Simulation summary

At the r²SCANh level, CsAuO2 (space group Pmma) shows a calculated E_gap of 2.84 eV.
At the r2SCAN meta-GGA level, intermetallic Fe3CoBe2 (space group Fmm2, no. 42) shows a calculated E_gap of 0.00 eV.
At the DFT (PBE) level, Be4TiN4 (beryllium titanium nitride) (space group P6_3mc, no. 186) shows a calculated E_gap of 1.09 eV.
According to HSE06 hybrid DFT, BeHCl (space group P2_1/c, no. 14) has a calculated E_gap of 6.51 eV.
In experiments on CsAgCl2 (Cmcm), the band gap is 4.17 eV (powder, UV-vis absorption). According to DD-r²SCANH with spin-orbit coupling, CsAgCl2 (space group Cmcm) has a calculated E_gap of 5.38 eV.
According to HSE06 hybrid DFT, LiAu2P (lithium gold phosphide) (space group I4_1/amd, no. 141) has a calculated E_gap of 0.99 eV.
According to HSE06 hybrid DFT, NaAgSe (sodium silver selenide) (space group P4/nmm, no. 129) has a calculated E_gap of 0.94 eV.
Experiment gives Cu3PSeS3 (Pmn21) a band gap of 2.06 eV (photoelectrochemical analysis). At the HSE06 hybrid DFT level, Cu3PSeS3 (space group Pmn21) shows a calculated E_gap of 2.15 eV.